First-principles data

Crystal & Symmetry & System & Method & Remark & Result & measured \\
\hline
Zn3HgS3Te & Cm & +0.75% uniaxial strain along [001] & HSE06+D3(BJ)-ATM & doubtful: it includes the strain energy of another functional's geometry & elastic strain energy 0.606 meV per atom & - \\
manganese aluminum (MnAl) & Pm-3m & on the lattice of MnPt & r2SCAN+rVV10 & - & calculated bandgap energy 0.00 eV & - \\
manganese(II) oxide (MnO) & P42/mmc & on the lattice of CuO & DFT (LDA) & - & calculated bandgap energy 0.00 eV & unstrained MnO (Fm-3m): band gap = 4.13 eV (powder, UV-vis spectroscopy) \\
AuPbO2 & P63/mmc & +1.6% uniaxial strain along [0001] & DFT-PBEsol & - & volume 18.2 Å3/atom & - \\
CrTi2Hf2C5 & R-3m & +1% biaxial strain in the (0001) plane & DFT-PBEsol & - & lattice parameter along the a axis 3.132 Å; unit-cell parameter c 37.38 Å; D_calc 8.860 g/cm3; nearest-neighbor distance averaged over all atoms 2.173 Å; distance from carbon to the closest atom in its first coordination shell 2.100 Å; maximum distance from C to its first-shell neighbors 2.262 Å & - \\
CdHgS2 & P-4m2 & - & Stillinger-Weber (force field) & - & volume 25.0 Å3/atom & - \\
MoWS3Se & P3m1 & +1.6% biaxial strain in the (0001) plane & PET-OMAD-S+D3(BJ) (machine-learned potential) & - & elastic strain energy 7.905 meV per atom; avg. in-plane stress (+ = tension) 4.513 GPa & - \\
face-centered cubic rhodium metal & - & - & rSCAN & - & volume 13.9 Å3/atom & volume = 13.75 Å³/atom (diffraction) \\
SnSSe & R3m & - & DFT (LDA) & - & average DOS within approximately ±0.2 eV of the Fermi level 0.338 states/eV per atom; mean Fermi velocity ⟨vF⟩ 5.900 10⁵ m/s & - \\
Ag2FBr & P4/nmm & - & revPBE & doubtful: it relaxed to a cell whose proportions differ from the given one's by over 8% & ΔEf -0.64 eV atom⁻¹ & - \\
AlGaIn2P4 & P-4m2 & - & DFT (LDA) & - & ΔEf -0.35 eV atom⁻¹ & - \\
GaCuBTe4 & I-4 & -2% uniaxial strain along [001] & DFT-PBE & - & volume 26.2 Å3/atom & - \\
TaSSe & P-6m2 & - & PBE+D3(BJ) & - & volume 20.1 Å3/atom & - \\
MgCdSSe & Pmm2 & - & HSE06@PBE & - & calculated bandgap energy 2.41 eV & - \\
CuLuPF & R3m & - & optB88-vdW & - & calculated bandgap energy 0.17 eV & - \\
CrCoF2Cl2 & Cmmm & - & DFT (LDA) & - & magnetic moment 0.15 μB per atom & - \\